Calculated properties

With HSE06 hybrid DFT, we obtain for the (010) surface of TiO2 (Pnma) (3.8 Å film) a calculated direct gap E_g,dir of 5.188 eV. In the lab, bulk TiO2 (anatase, I41/amd) shows a smallest direct gap of 3.5 eV.
With PW91, we obtain for the (001) surface of Hf2Au (I4/mmm) (17.3 Å film) a calculated energy band gap of 0.0 eV.
With PET-OMat-S (machine-learned potential), we obtain for a Sb_Ge center in monoclinic GeSi2N4 (Cc) (1 out of 4) a substitutional energy of 3.2 eV.
Calculations on monoclinic Cu2Ni3Sn2 (C2/m) with MACE-MPA-0 (machine-learned potential) yield a lowest ω_opt(Γ) (< 0 if imaginary) of 39.53 1/cm.
Calculations on a Cu_i (q = 0) center in rhombohedral NaSbTe2 (R-3m) (28-atom supercell) with LAK yield a calculated widest gap in the density of states around E_F of 0.874 eV and a calculated gap between the highest occupied and lowest unoccupied levels of 0.000 eV. Experimentally, undoped NaSbTe2 (alloy, Fm-3m) has a band gap of 0.47 eV.
Calculations on the (010) face of monoclinic NbSb2 (niobium diantimonide) (C2/m) (film thickness 5.4 Å) with WC (remark: doubtful: it includes the strain energy of another functional's geometry) yield a surface energy of 1.5 J m⁻².
With DFT-LDA, we obtain for a (0001)-oriented hexagonal TaSi surface (P63/mmc) (film thickness 14.8 Å) a mean NN distance of 2.443 Å, a slab thickness between the outermost nuclei of 13.16 Å and a shortest nearest-neighbor distance of 2.417 Å.
Calculations on the (100) surface of LiSiNO (Pca21) (10.5 Å film) with HSE06@PBE yield an electron affinity of 2.0 eV.
Calculations on a Ga_As (q = 0) center in ZB gallium monoarsenide (Ga-rich limit, 32-atom supercell) with GGA-PBEsol (remark: doubtful) yield an E_form of 1.4 eV.
Calculations on the (11-20) surface of LiOsO3 (R-3c) (5.1 Å film) with GGA-PBEsol yield an electronic DOS in a window of about ±0.2 eV centered on the Fermi energy of 0.640 states/eV per atom.
With r2SCAN meta-GGA, we obtain for a neutral Cu vacancy in CuO (P42/mmc) (32-atom cell, O-rich) an E_form of 0.0 eV.
With HSE06 hybrid DFT, we obtain for a two-dimensional crystal of 1T-hafnium(IV) selenide (4 layers thick) a calculated energy band gap of 1.0 eV. In experiments on bulk HfSe2 (P-3m1), the band gap is 1.1 eV.
With PBE+D3, we obtain for a (111)-cut slab of ordered Mg0.75Cd0.25 (thickness ≈ 8 Å) a workfunction of 3.9 eV.
With rev-vdW-DF2, we obtain for SnPtS4 (P2/m) a K_0 of 44 GPa.
Calculations on an In_Ag (q = 0) center in phi-AgIn2 (Ag-rich limit, 24-atom supercell) with GGA-PBE yield an E_form of 0.4 eV.
With GGA-PBEsol, we obtain for cubic CsRbSb2O6 (Fm-3m) a volume per atom of 14 A^3/atom.
Calculations on a sheet of α-GeSe (Pnma) (4 layers) with HSE06@PBE yield an E_vac − E_VBM of 4.8 eV. In experiments on GeSe (orthorhombic layered, Pnma), the ionisation energy is 5.48 eV (XPS).
Calculations on an Al_Si center (6-fold site) in trigonal NbReSi (P31m) (1 out of 9) with r2SCAN meta-GGA yield a unit-cell parameter a of 6.832 Å, a c-axis lattice parameter of 3.325 Å, a ⟨d_NN⟩ (dopant site, 6-fold coordination) of 2.469 Å and a relative variation of the volume per atom of 0.599 %.
Calculations on a sheet of CoSnCl6 (R3) (1 layer) with DFT-LDA yield an electronic DOS in a window of about ±0.2 eV centered on the Fermi energy of 0.824 states/eV per atom, a spin polarization near the Fermi level of -99.90 % and a highest spin moment of any atom of 2.445 μ_B.
With HSE06@PBE, we obtain for a neutral Se-on-Te antisite in a sheet of Ga2TeSe (36-atom cell) (remark: doubtful) an E_vac − E_VBM of 6.1 eV.
Calculations on an In_Ge center (site 2 of 2) in monoclinic ordered Ge0.75Si0.25O2 (C2) (1 out of 6) with r2SCAN meta-GGA yield a substitutional energy of 3.5 eV.
With GGA-PBE, we obtain for CrB-type niobium monoboride an electronic DOS in a window of about ±0.2 eV centered on the Fermi energy of 0.234 states/eV per atom and an average band velocity magnitude at E_F of 6.009 10⁵ m/s.
With GGA-PBE, we obtain for the (001) face of monoclinic ZnSnO3 (zinc tin trioxide) (C2/m) (film thickness 6.0 Å) a surface energy of 0.6 J m⁻².
With PET-OMat-S (machine-learned potential), we obtain for cubic ordered In0.25Ga0.75Sb (P-43m) a shear modulus (VRH average) of 24.74 GPa, a polycrystalline Young's modulus (Hill) of 62.14 GPa, a max. Γ phonon freq. (computed cell) of 200.1 1/cm, an enthalpy of mixing ΔH_mix from the F-43m end members InSb and GaSb of 12.33 meV atom⁻¹, a ν_VRH of 0.256 and an empirically predicted hardness H_V of 3.736 GPa.